compound, symmetry, case, theory, remark, maximum zone-center phonon frequency (no LO-TO splitting) [cm⁻¹], experimental value
Mo3WS6Se2, "Cm, no. 8", -, PET-OMAD-S+D3(BJ) (machine-learned potential), without LO-TO splitting, 452, -
ZnPbS2, "P-4m2, no. 115", -, GGA-PBEsol, without LO-TO splitting, 282, -
Zn2CdTe3, "I-4m2, no. 119", +3% shear strain between [001] and [110], PET-MAD-S 1.6 (machine-learned potential), without LO-TO splitting, 185, -
SrCu2TiSe4, Ama2, -, PET-OMAD-S (machine-learned potential), without LO-TO splitting, 338, -
Al2BiLaO6, "P4/mmm, no. 123", -, GGA-PBEsol, without LO-TO splitting, 748, -
VWSiN, "Pmm2, no. 25", -, SevenNet-0 (machine-learned potential), without LO-TO splitting, 469, -
Pd5Fe3, "Pmm2, no. 25", -, MACE-MPA-0 (machine-learned potential), without LO-TO splitting, 233, -
nickel monosilicide, "Pmmn, no. 59", -1.5% uniaxial strain along [001], r2SCAN meta-GGA, without LO-TO splitting, 447, "NiSi (Pnma): highest zone-centre phonon = 398 cm⁻¹ (film, Raman scattering at room temperature)"